| Crystal | Symmetry | System | Theory | Remark | Result | observed |
|---|---|---|---|---|---|---|
| orthorhombic NiTiSi | - | - | r2SCAN meta-GGA | - | E_form -0.9 eV atom⁻¹ | - |
| TiHfO | P2/c, no. 13 | m/n superlattice, m = 2, n = 2 | PBEsol+DMFT | - | max. long-lived d moment (PM state) 0.057 μ_B; instantaneous d-shell moment (maximum over sites) 1.549 μ_B; mass enhancement factor 1.145 | - |
| HfTiI5Br | Cm | 1 + 1 superlattice | HSE06+D3(BJ) | doubtful | maximum site-projected spin moment 1.398 μ_B | - |
| Ni4Co4N | I4/mmm, no. 139 | m/n superlattice, m = 1, n = 1 | HSE12s | - | maximum site-projected spin moment 2.170 μ_B | - |
| Nb3Si | Pmmn, no. 59 | - | AM05 | - | V/N 17 Å³ per atom | Nb3Si (Pm-3m): volume 18.79 Å³/atom (diffraction) |
| GaAlTeSSe | Pc, no. 7 | m/n superlattice, m = 2, n = 2 | HSE06 hybrid DFT | - | computed energy band gap 2.8 eV | - |
| Hg3ZnS2Te2 | P3m1 | - | MACE-MPA-0+D3(BJ) (machine-learned potential) | - | E_form -0.2 eV atom⁻¹ | - |
| LaMn2 | Fd-3m | - | PET-OMat-S (machine-learned potential) | not the ground state | B0 43 GPa | - |
| CoMnGe | P63/mmc, no. 194 | - | AM05 | - | magnetic moment 0.9 μB per atom | saturation moment per atom 0.9267 μB (hexagonal Ni2In-type, literature measurement) |
| LuTaS4 | P2/m | - | BEEF-vdW | - | E_form -1.4 eV atom⁻¹ | - |
| KRbO2 | Aem2, no. 39 | m/n superlattice, m = 1, n = 1 | PBEsol+D3(BJ) | - | median ħω of optical transitions 9.278 eV | - |
| GaTeSiAs | - | sheet, two layers, parallel, Te over Si | HSE12 | doubtful | ionisation energy 6.0 eV | - |
| LaCaSe2 | P4/mmm, no. 123 | - | HSE06 hybrid DFT | - | V/N 27 Å³ per atom | - |
| CaSrRb2AsP | Pmm2, no. 25 | m/n superlattice, m = 1, n = 1 | BEEF-vdW | - | computed energy band gap 1.2 eV | - |
| RhRuMoW | P4/mmm, no. 123 | m/n superlattice, m = 2, n = 2 | r2SCAN meta-GGA | - | V/N 15 Å³ per atom | - |
| Cu3Ni | I4/mmm, no. 139 | - | LAK | doubtful: it includes the strain energy of another functional's geometry | E_form 0.1 eV atom⁻¹ | - |
| SnPd | Pnma, no. 62 | - | HSE06 hybrid DFT | - | DOS within ~0.4 eV of EF 0.213 states/eV per atom | - |
| PbSnCo2Mn2Zr2 | P-4m2, no. 115 | m/n superlattice, m = 1, n = 1 | PET-OMat-S (machine-learned potential) | not the ground state | Hill shear modulus 74.49 GPa; E_Hill 189.7 GPa; VRH Poisson's ratio 0.273; longitudinal sound velocity vl (polycrystalline) 4.962 km s⁻¹; polycrystalline shear wave velocity 2.771 km s⁻¹; ΘD (elastic) 366.4 K | - |
| SrBaSb4 | P-1, no. 2 | m/n superlattice, m = 2, n = 2 | r2SCAN meta-GGA | - | DOS within ~0.4 eV of EF 0.164 states/eV per atom | - |
| Pt2NiCoRu2V2 | Pmmm, no. 47 | m/n superlattice, m = 1, n = 1 | r2SCAN meta-GGA | - | E_form -0.3 eV atom⁻¹ | - |
| Gd2B3C2 | Cmmm | - | GGA-PBEsol | - | a-axis length 3.383 Å; lattice constant b 13.65 Å; lattice constant c 3.665 Å; density 7.280 g cm⁻³; mean NN distance 1.777 Å; average bond length from Gd to its 10 closest atoms 2.652 Å | - |
| MnCoN2 | P-4m2 | 4 + 4 superlattice | r2SCAN meta-GGA | doubtful | E_form -0.1 eV atom⁻¹ | - |
| HgBeSi2As4 | I-4, no. 82 | - | r2SCAN meta-GGA | doubtful | effective mass of electrons 0.28 m_0 | - |
| Pt2Co | I4/mmm, no. 139 | - | MS-B86bl | - | magnetic moment 0.8 μB per atom | - |